Simulation summary

[GGA-PBEsol] antifluorite sodium selenide (space group #225): volume = 26.0 Å³ per atom; vs experiment: volume 26.31 Å³/atom (diffraction)
[HSE12s] SnSi₃ (space group #166), biaxially strained by -3% in the (0001) plane: volume = 22.3 Å³ per atom
[GGA-PBEsol] V6Mo3Al2Zn (space group Immm): volume = 13.8 Å³ per atom
[HISS] CrB-type vanadium monoboride, [010] axis strained uniaxially by -1.6%: volume = 8.6 Å³ per atom; vs experiment: unstrained VB (Cmcm): volume 9.16 Å³/atom (295 K, diffraction)
[r2SCAN+rVV10] IrNiSn₄ (space group #166): volume = 20.5 Å³ per atom
[WC] ScInN2 (space group R-3m), at 5 GPa: volume = 11.7 Å³ per atom
[r2SCAN+rVV10] Pb5S4Se (space group I4/mmm): volume = 26.8 Å³ per atom
[r²SCAN] Ga₂Al₃N₅ (space group #160), biaxially strained by -1.2% in the (0001) plane: volume = 10.6 Å³ per atom
[r²SCAN] K3LaBr6 (space group C2/m): volume = 39.9 Å³ per atom
[GGA-PBEsol] CdZn₂S₂Se (space group #44): volume = 21.9 Å³ per atom
[GGA-PBEsol] Ba2LaRuO6 (space group R-3) (remark: not the ground state): volume = 15.3 Å³ per atom; vs experiment: Ba2LaRuO6 (P-1): volume 15.59 Å³/atom (diffraction)
[r²SCAN] ScInAl₂N₄ (space group #160), biaxially strained by +0.5% in the (0001) plane: volume = 10.2 Å³ per atom